Computed values

formula	space group	case	method	remark	V/N [Å³ per atom]	observed
LiS8	P-1	-	rVV10	-	21.5	-
chalcopyrite AlAgS2	I-42d	-	DFT (LDA)	-	20.1	volume 20.80 Å³/atom (diffraction)
Au10VTa	Imm2	-	DFT-PBEsol	not the ground state	16.7	-
SnZrS2Te2	P3m1	+1.5% uniaxial strain parallel to [11-20]	rVV10	-	28.1	-
Sc2HfO	Cmmm	-	BEEF-vdW	-	17.4	-
AlGaInN3	P3m1	-	PET-OMAD-S (machine-learned potential)	-	12.4	-
Al2In4As3Sb3	P3m1	-	DFT-PBEsol	-	29.5	-
YGe2NbO8	I-4m2	-	DFT (r2SCAN)	-	11.9	-
Cu2CdGeSeTe3	Cm	+1.5% biaxial strain in the (001) plane	DFT (r2SCAN)	-	27.5	-
InZr4N2S	P-6m2	-	DFT (r2SCAN)	-	16.2	-
zinc-blende MgSe	F-43m	pressure: 0.5 GPa	AM05	-	26.7	-
orthorhombic HgO	-	+2% biaxial strain parallel to (001)	HSE06+D3	-	17.6	unstrained HgO (Pnma): volume 16.07 Å³/atom (diffraction)
Pt3SeS3Te2	P3m1	+1.2% biaxial strain parallel to (0001)	HSE06+D3(BJ)	-	19.0	-
TiSi2C3	P3m1	-3% uniaxial strain along [0001]	DFT-PBEsol	-	11.0	-
PbGe3C2	P3m1	pressure: 5 GPa	PET-MAD-S 1.6 (machine-learned potential)	-	17.0	-
AgGeSiP3	Cm	-	DFT (r2SCAN)	-	20.1	-